Calculated properties

compound	space group	theory	mean atomic volume [Å^3/atom]	measured
orthorhombic Co1 Hf3 Nb1 Sb2 Ti2	Amm2	OFR2	18.7	-
orthorhombic Cu6 Ga1 Ge1	Pmm2	r2SCAN	12.3	-
tetragonal Co6 Mo1 Pt6 Ti2 W1	I-42m	PBEsol	13.3	-
tetragonal C1 Si4	I41/amd	LDA	15.2	-
orthorhombic Ge1 Nb1 Pt1	Pnma	LDA	15.6	-
orthorhombic As4 Ga1 In3	Amm2	LDA	27.7	-
hexagonal Na1 O1	P-6m2	OFR2	12.4	Na1 O1 (P-62m): volume = 12.48 Å³/atom (diffraction)
monoclinic In1 S1 Sb3 Se1 Te4	Pm	PET-OMAD-S+D3(BJ) (machine-learned potential)	27.3	-